Simulation summary

r²SCAN predicts that Ba2MgMoO6 (Fm-3m, no. 225) has a median photon energy of the optical transitions of 8.170 eV.

optPBE-vdW predicts that KNbS3 (Amm2, no. 38) ([001] axis strained uniaxially by -2.4%) (remark: doubtful: it relaxed to a cell whose proportions differ from the given one's by over 8%) has a V/N of 25.1 Å3/atom.

HSE06+D3(BJ) gives C4F6 (R-3m) (remark: doubtful) a mh* (harmonic average over directions) of 8.442 m_e.

HSE06+D3 predicts that C10H6Br2N4 (P-1) has a theoretical minimum vertical band gap of 2.563 eV.

HSE03 gives RuCo2NiSi2 (P3m1, no. 156) an electronic density of states near the Fermi level (within about 0.2 eV) of 0.264 states/eV per atom, a spin polarization near the Fermi level of 28.32 % and a max. atomic spin moment ms of 1.499 μB.

r²SCAN gives CrB-type ScSi a longest Sc–X distance (X = first-shell neighbor) of 2.956 Å.

LDA predicts that CaMn2P2 (I4/mmm, no. 139) ((001) plane strained biaxially by -1%) has a net magnetic moment μ of 0.39 μB per atom.

GGA-PBEsol gives TaSiSe2 (P63/mmc) a formation enthalpy of -0.33 eV per atom.

OFR2 gives Ta2Al3 (I4/mmm, no. 139) a formation enthalpy of -0.15 eV per atom. When Ta2Al3 (phase not stated) is measured, the formation enthalpy is -94.6 kJ/mol (298 K, Knudsen effusion mass spectrometry).

GGA-PBEsol gives Ti2Co3Cu2 (R3m, no. 160) a theoretical VBM–CBM gap of 0.00 eV.

TM predicts that Mn3Ge (Pm-3m, no. 221) ([001] axis strained uniaxially by +1.5%) has a net magnetic moment μ of 1.32 μB per atom. As measured, unstrained Mn3Ge (D0_22, I4/mmm) has a saturation moment per atom of 0.23 μB (298 K, composition Mn3.4Ge).

GGA-PBEsol predicts that CoPt3 (Pm-3m) (-0.75% uniaxial strain along [110]) has a V/N of 14.0 Å3/atom. As measured, unstrained CoPt3 (Pm-3m) has a volume of 14.06 Å³/atom (diffraction).